Computed values

Experimentally, unstrained TaSe2 (phase not stated) has a band gap of 0 eV (a metal, no gap). rev-vdW-DF2 predicts that 1T-TaSe2 (-2.25% equibiaxial strain in (0001)) has a calculated energy band gap of 0.0 eV.
PBEsol predicts that Hg3P2 (space group Pn-3m) (remark: without LO-TO splitting) has a highest Γ-point phonon frequency of 223 1/cm.
SevenNet-0 (machine-learned potential) gives ScBi2AlO6 (space group R3) an elastic modulus C44 of 44.71 GPa, a VRH Poisson's ratio of 0.288, a polycrystalline longitudinal sound velocity of 4.700 km/s, a polycrystalline shear wave velocity of 2.563 km/s and a Debye temperature from elastic constants of 365.2 K.
When unstrained SrTiO3 (cubic perovskite, Pm-3m) is measured, the highest zone-centre phonon is 544 cm⁻¹ (single crystal, 300 K, infrared ellipsometry). PBEsol predicts that antiferrodistortive SrTiO3 (uniaxial strain ∥ [001]: +1%) (remark: without LO-TO splitting) has a highest Γ-point phonon frequency of 813 1/cm.
Measurements on NiFe (P4/mmm) find a = 2.533, c = 3.582 Å (tetrataenite, tetraauricupride type, primitive tetragonal cell, Z=1). Measurements on NiFe (tetrataenite, P4/mmm) find a density of 8.275 g/cm³ (calculated from cell). PBEsol predicts that tetrataenite (NiFe) has a lattice parameter along the a axis of 2.468 Å, a c-axis lattice parameter of 3.535 Å, a mass per unit volume of 8.836 g/cm3 and an average nearest-neighbour interatomic distance of 2.468 Å.
PBE0 predicts that InSc2N3 (space group I4/mmm) (constrained to the YSc2N3 lattice) has a calculated energy band gap of 2.4 eV.
SevenNet-l3i5 (machine-learned potential) gives MnFePtPd (space group Pmmm) a Debye temperature from elastic constants of 269.0 K.
In the lab, unstrained Cs6OCl4 (R-3c) shows a volume of 38.18 Å³/atom (diffraction). PBEsol gives Cs6OCl4 (space group R-3c) (uniaxial strain ∥ [11-20]: -0.8%) a volume of 37 A^3/atom.
As measured, Ru (hexagonal, P63/mmc) has a bulk modulus of 321 GPa. PBEsol gives fcc Ru a bulk modulus of 345 GPa.
PBEsol predicts that SnMgSiGeN4 (space group Cm) (remark: doubtful) has a hole eff. mass (directional harmonic avg.) of 0.610 m_e.
Experiment gives unstrained La2Ti2O7 (P21) a volume of 12.65 Å³/atom (diffraction). PBEsol predicts that pyrochlore La2Ti2O7 (space group Fd-3m) (+3% equibiaxial strain in (110)) has a volume of 13 A^3/atom.
Measurements on InAs (P63mc) find a highest zone-centre phonon of 217.2 cm⁻¹ (nanostructure, 78 K, Raman scattering). PET-OMat-S (machine-learned potential) predicts that wurtzite InAs (space group P63mc) (remark: without LO-TO splitting) has a highest Γ-point phonon frequency of 199 1/cm.